Computed values

r2SCAN meta-GGA run on In₂S₄Zr (Imma, orthorhombic) finished: average volume per atom = 24.2 Å³/atom
DFT (PBEsol) run on BeNb₄TiZn₂ (I4/mcm, tetragonal) finished: average volume per atom = 15.3 Å³/atom
r2SCAN meta-GGA run on Ac₄GeS₃ (I4/mmm, tetragonal) finished: average volume per atom = 30.2 Å³/atom
r2SCAN meta-GGA run on BaSbTe₃ (P2₁2₁2₁, orthorhombic) finished: average volume per atom = 36.9 Å³/atom; vs lab value: volume = 35.51 Å³/atom (diffraction)
r2SCAN meta-GGA run on NOTi₃ (R3̄, rhombohedral) finished: average volume per atom = 11.1 Å³/atom
r2SCAN meta-GGA run on Hf₂N (Pnnm, orthorhombic), no spin finished: average volume per atom = 15.3 Å³/atom
r2SCAN meta-GGA run on Ca₂InMg₃ (R3̄m, rhombohedral) finished: average volume per atom = 27.2 Å³/atom
r2SCAN meta-GGA run on MgP₂ (Pna2₁, orthorhombic) finished: average volume per atom = 23.1 Å³/atom